According to HSE06, on the structure from r2SCAN, SiO$_3$ [C2/c, #15] has an ion-clamped dielectric constant from the HSE06 hybrid functional of 2.06.
At the HSE06, on the structure from r2SCAN level, TaAgO$_3$ [R$\bar{3}$c, #167] shows an ion-clamped dielectric constant from the HSE06 hybrid functional of 5.32.
At the HSE06, on the structure from r2SCAN+rVV10 level, SnS [P2$_1$3, #198] shows an ion-clamped dielectric constant from the HSE06 hybrid functional of 9.10. Experimentally, SnS (Pnma) has an electronic permittivity of 19 (single crystal, along b, 300 K, oscillator fit to polarised far-infrared reflectivity).
At the HSE06, on the structure from r2SCAN+rVV10 level, NbHfONS$_2$ [P2$_1$, #4] shows an ion-clamped dielectric constant from the HSE06 hybrid functional of 8.67.
According to HSE06, on the structure from r2SCAN+rVV10, gamma-SeO$_2$ has an ion-clamped dielectric constant from the HSE06 hybrid functional of 3.78.
At the HSE06, on the structure from r2SCAN level, Ti4Sn5O18 [P321] shows an ion-clamped dielectric constant from the HSE06 hybrid functional of 4.82.
According to HSE06, on the structure from r2SCAN+rVV10, rhombohedral GeSe [R3m] has an ion-clamped dielectric constant from the HSE06 hybrid functional of 21.94.
At the HSE06, on the structure from r2SCAN level, Ti$_5$La$_2$O$_{13}$ [C2, #5] shows an ion-clamped dielectric constant from the HSE06 hybrid functional of 5.08.
According to HSE06, on the structure from r2SCAN, La2Ti4O11 [P63] has an ion-clamped dielectric constant from the HSE06 hybrid functional of 5.25.
At the HSE06, on the structure from r2SCAN+rVV10 level, TiSe$_3$O$_8$ [Ia$\bar{3}$, #206] shows an ion-clamped dielectric constant from the HSE06 hybrid functional of 4.63.
At the HSE06, on the structure from r2SCAN+rVV10 level, rock-salt PbTe [Fm-3m] shows an ion-clamped dielectric constant from the HSE06 hybrid functional of 21.96. Experiment gives it an electronic permittivity of 32.6 (rock-salt).
At the HSE06, on the structure from r2SCAN+rVV10 level, Li3Ti4Pd2Pt2In3Sn [Cm] shows an ion-clamped dielectric constant from the HSE06 hybrid functional of 20.06.